DFT results

Crystal  Space group  System  measured  Method  Remark  Result
RuIr3  Pmmm  -  -  r2SCAN+SOC  -  formation enthalpy -0.03 eV/atom
NiGa2Se4  I-4  -  -  PET-OMat-S (machine-learned potential)  -  softest optical mode frequency at q = 0 (negative if unstable) 65.99 cm⁻¹
BAl2P2As  P3m1  -  -  PET-MAD-S 1.6+D3(BJ) (machine-learned potential)  -  second-order elastic constant C44 53.17 GPa; Voigt-Reuss-Hill Poisson ratio ν_VRH 0.241; Vickers hardness predicted by an empirical model 8.697 GPa; longitudinal wave velocity of the polycrystalline aggregate 7.406 km s⁻¹; transverse acoustic velocity v_T in polycrystalline form 4.324 km s⁻¹; θ_D from elastic constants 543.6 K
Mn2Ni3Cu  P4/mmm  lattice fixed to that of Mn2Pd3Cu  -  HSEsol  doubtful: it relaxed to a cell whose proportions differ from the given one's by over 8%  magnetic moment 0.00 μ_B/atom
MgCdGe2P4  I-4  -  -  r2SCAN+rVV10  -  hole effective mass (harmonic mean over directions) 0.285 mₑ
CaZnCuGe2  I-4m2  -  -  LAK  -  density of states within about 0.2 eV of the Fermi energy 0.184 states/eV per atom
TiRu3C  Pm-3m  lattice fixed to that of ZrRu3C  -  DFT (PBEsol)  -  electron-phonon resistivity at 300 K 19.6 μΩ-cm
C6H4ClNO2  P1  P = 1 GPa  C6H4ClNO2 (P1) at ambient pressure: volume = 11.08 Å³/atom (90 K, diffraction)  r2SCAN+D3(BJ)  -  V/N 10.2 Å^3/atom
MgLa2InN  P4/mmm  -  -  PBEsol+SOC  -  density of states within about 0.2 eV of the Fermi energy 0.379 states/eV per atom
Mg2BN2I  C2/c  -  -  DFT (r2SCAN)  -  calculated smallest direct gap 4.191 eV
ZrTiAs2  R-3m  -  -  DFT (PBEsol)  -  density of states within about 0.2 eV of the Fermi energy 0.617 states/eV per atom; average electron speed at the Fermi level 4.374 10⁵ m/s; isotropic shear modulus μ (Hill approximation) 66.67 GPa; E_Hill 170.3 GPa; second-order elastic constant C11 213.3 GPa; second-order elastic constant C12 68.16 GPa
Sr2Ca2Bi2S  I4/mmm  under uniaxial strain of -3% in the [001] direction  -  MN12-SX  -  calculated E_g 1.37 eV
In2Ga2NSb3  P3m1  +3.6% shear deformation between [11-20] and [0001]  -  DFT (PBEsol)  -  softest optical mode frequency at q = 0 (negative if unstable) 24.56 cm⁻¹
scandium monotelluride  P63/mmc  +1.6% biaxial strain parallel to (0001)  -  PET-OMat-S (machine-learned potential)  -  strain energy 2.982 meV/atom; mean in-plane stress σ_∥ (positive = tensile) 1.156 GPa
Ga4AlN4As  I-4m2  P = 5 GPa  -  DFT (r2SCAN)  -  lattice constant a 3.307 Å; unit cell dimension c 23.07 Å; mass density 5.751 g cm⁻³; average distance from each atom to its closest neighbor 1.984 Å; distance from gallium to the closest atom in its first coordination shell 1.964 Å; longest Ga–neighbour distance in the first coordination sphere 1.968 Å
purple plague (AuAl2)  Fm-3m  -  -  DFT (LDA)  without LO-TO splitting  ω_max(Γ) 270 cm⁻¹
TaWMo2P4  Pmm2  -  -  DFT (PBEsol)  -  softest optical mode frequency at q = 0 (negative if unstable) 103.0 cm⁻¹; electron-phonon coupling constant λ 0.298; electron MFP at 300 K 7.854 nm
InSnTe3  P-31m  -  -  r2SCAN+D3(BJ)  without LO-TO splitting  ω_max(Γ) 206 cm⁻¹
Cs2ZnTiTe4  I-42m  -  -  DFT (r2SCAN)  -  softest optical mode frequency at q = 0 (negative if unstable) 35.06 cm⁻¹
CdMg2S2Se  Cmc21  -  -  PET-OMAD-S (machine-learned potential)  -  isotropic shear modulus μ (Hill approximation) 15.79 GPa; E_Hill 43.15 GPa; Voigt-Reuss-Hill Poisson ratio ν_VRH 0.367; longitudinal wave velocity of the polycrystalline aggregate 4.654 km s⁻¹; transverse acoustic velocity v_T in polycrystalline form 2.136 km s⁻¹; θ_D from elastic constants 247.3 K
Cs2LaBiTe4  P2/m  -  -  hybrid DFT (HSE06)  -  calculated E_g 2.09 eV
CsAlC2S5O  P1  -  -  PBEsol+D3(BJ)  -  V/N 20.6 Å^3/atom
RbKLiTiOF5  Imm2  -  -  DFT (PBEsol)  -  calculated smallest direct gap 4.011 eV
Ti4AuInN2  P-6m2  -  -  optB88-vdW  -  V/N 14.0 Å^3/atom